CaB2C2 (space group I4/mcm), (100) surface, 8.0 Å film; DFT (r2SCAN); surface energy per unit area 2.4 J m⁻²
IrRh2NiAl4 (space group R-3m), (10-10) surface, 3.6 Å film; DFT (r2SCAN); DOS near E$_{F}$ (about ±0.2 eV) 0.340 states/eV per atom
indium gallium selenide InGa$_{3}$Se$_{4}$ (space group Cm), nanosheet, 1 layer; r2SCAN+D3(BJ); heat of formation -0.6 eV/atom
WFe$_{5}$Al$_{4}$ intermetallic (space group P4/mmm), (101) surface, 11.3 Å film; DFT (r2SCAN); total magnetic moment per atom 0.6 μB/atom
zinc orthovanadate (space group Cmce), point defect Ir$_{V}$, 1 in 4; revPBE0; calculated widest band gap in the vicinity of the Fermi level 3.254 eV; calculated gap between the highest occupied and lowest unoccupied levels 3.254 eV [measured: undoped Zn3V2O8 (Cmce): band gap = 2.96 eV (powder, UV-vis absorption edge with integrating sphere)]
hafnium selenide Hf$_{3}$Se$_{4}$ (space group C2/m), (110) surface, 13.7 Å film; hybrid DFT (HSE06); calculated energy band gap 0.0 eV
yttrium platinum silicide Y$_{2}$PtSi (space group Amm2); TASK; DOS near E$_{F}$ (about ±0.2 eV) 0.505 states/eV per atom; mean magnitude of the group velocity on the Fermi surface 3.641 10⁵ m/s
magnesium iridium oxide MgIr$_{2}$O$_{6}$ (space group P4$_{2}$/mnm); HSEsol; DOS near E$_{F}$ (about ±0.4 eV) 0.234 states/eV per atom